Computed values

[mTASK] TiCo (Pm-3m): net magnetic moment = 0.4 μB/atom
[PBEsol+SOC] Sc2Ti2GaGe (P4mm), superlattice period 1 + 1: net magnetic moment = 0.1 μB/atom
[HSE06] ordered Mo0.5W0.5FePt2 (P4/mmm), superlattice period 1 + 1: net magnetic moment = 0.9 μB/atom
[PBEsol+U] Eu4As2O (I4/mmm): net magnetic moment = 4.0 μB/atom
[PBEsol] LiSmSe2 (R-3m): net magnetic moment = 1.3 μB/atom
[HSE06] Ti2GaZn3 (R-3m): net magnetic moment = 0.4 μB/atom
[LDA] Fe2RuRhPt2 (P4mm), superlattice period 1 + 1 (remark: not the ground state): net magnetic moment = 0.7 μB/atom
[LDA] vanadium(IV) telluride (VTe2) (P-3m1): net magnetic moment = 0.3 μB/atom
[PBEsol] L10 CoPt: net magnetic moment = 1.1 μB/atom; vs experiment: net moment = 1.2 μB/atom
[HSE12s] CsGdSeS (P2/c), superlattice period 2 + 2: net magnetic moment = 1.8 μB/atom
[TASK] FeCo4 (I4/m): net magnetic moment = 2.0 μB/atom; vs experiment: Fe0.2Co0.8 (alloy): saturation moment per atom = 1.95 μB
[LDA] CrFeIrPt (Pmm2), superlattice period 1 + 1 (remark: not the ground state): net magnetic moment = 1.3 μB/atom
[BEEF-vdW] VGeO2 (R-3m): net magnetic moment = 0.4 μB/atom
[r2SCAN] EuFCl (P4/nmm): net magnetic moment = 2.3 μB/atom
[r2SCAN] Zr4CoRh (P4/nmm), superlattice period 2 + 2: net magnetic moment = 0.2 μB/atom
[r2SCAN] V4MoWMnFe (Pm), 2 + 2 superlattice (remark: doubtful: the cells may be in different spin or electronic states, so their differences needn't come from the stated change): net magnetic moment = 0.1 μB/atom
[r2SCAN] Mn3Fe3Ge2 (Pmmn), superlattice period 2 + 2: net magnetic moment = 1.7 μB/atom
[MS1] cubic Laves phase GdAl2: net magnetic moment = 2.5 μB/atom; vs experiment: saturation moment per atom = 2.37 μB (printed per Gd atom)
[PBEsol] CoPd3 (P6_3/mmc): net magnetic moment = 0.8 μB/atom; vs experiment: CoPd3 (phase not stated): saturation moment per atom = 0.84 μB
[PBEsol] LaMn2 (Fd-3m) (remark: not the ground state): net magnetic moment = 1.3 μB/atom
[PBEsol] NbMoIr2Co4 (C2), superlattice period 2 + 2: net magnetic moment = 0.1 μB/atom
[PBEsol+U+SOC] neptunyl difluoride (NpO2F2), 2D form, parallel bilayer, O-on-F stacking: net magnetic moment = 0.2 μB/atom
[r2SCAN] D022 VPd3 (I4/mmm): net magnetic moment = 0.3 μB/atom
[MS2] MnCo3Ga4 (P4/mmm): net magnetic moment = 0.4 μB/atom
[PBEsol] Ni4CuAu (P-3m1), superlattice period 1 + 1: net magnetic moment = 0.3 μB/atom
[WC] ordered Fe2CoSi0.5Ge0.5 (P-4m2), superlattice period 1 + 1: net magnetic moment = 1.2 μB/atom
[PBEsol+SOC] Co3Ga (I4/mmm): net magnetic moment = 0.9 μB/atom
[r2SCAN] LuVCo4 (F-43m): net magnetic moment = 1.3 μB/atom
[HSE06] TaFe2Ni2Zn (Imm2), superlattice period 1 + 1: net magnetic moment = 1.1 μB/atom
[r2SCAN] SrIrO3 (Cmcm): net magnetic moment = 0.2 μB/atom
[HISS] Gd2B3C2 (Cmmm): net magnetic moment = 2.1 μB/atom
[TASK] hexagonal Gd2O3 (P-3m1): net magnetic moment = 2.8 μB/atom